Zr2Ag (I4/mmm) by r2SCAN → intrinsic resistivity at 300 K 25 μΩ·cm
WIr2Ti (P4/mmm) by PBEsol → intrinsic resistivity at 300 K 20 μΩ·cm
CsCl-type rhodium aluminide by r2SCAN → intrinsic resistivity at 300 K 4 μΩ·cm
NbW7 (Im-3m) by PBEsol → intrinsic resistivity at 300 K 4 μΩ·cm
WMoCAl (P3m1) by PBEsol → intrinsic resistivity at 300 K 32 μΩ·cm
Pd (Fm-3m), +1.12% shear strain between [110] and [001] by r2SCAN → intrinsic resistivity at 300 K 10 μΩ·cm; vs measured: unstrained Pd (Fm-3m): resistivity = 10.8 μΩ cm (293 K)
titanium dihydride (TiH2) (I4/mmm), lattice parameters set to ZrH2 values by r2SCAN → intrinsic resistivity at 300 K 41 μΩ·cm; vs measured: unstrained TiH2 (Fm-3m): resistivity = 71 μΩ cm (polycrystal, 298 K, AC impedance at 10 Hz)
hcp titanium by PBEsol → intrinsic resistivity at 300 K 52 μΩ·cm; vs measured: resistivity = 42 μΩ cm (α, hcp, 293 K)
Rb (Im-3m), +1.6% biaxial strain in the (001) plane, other dimensions held by PBEsol → intrinsic resistivity at 300 K 16 μΩ·cm; vs measured: unstrained Rb (bcc, Im-3m): resistivity = 12.5 μΩ cm (293 K)
epsilon-zirconium(II) hydride (I4/mmm), under 4 GPa by r2SCAN → intrinsic resistivity at 300 K 13 μΩ·cm
C15 ZrZn2, -1% uniaxial strain parallel to [001] by r2SCAN (remark: doubtful) → intrinsic resistivity at 300 K 90 μΩ·cm
copper (Cu) (Fm-3m), under 16 GPa by PBEsol → intrinsic resistivity at 300 K 1 μΩ·cm; vs measured: Cu (fcc, Fm-3m) at ambient pressure: resistivity = 1.7 μΩ cm (bulk)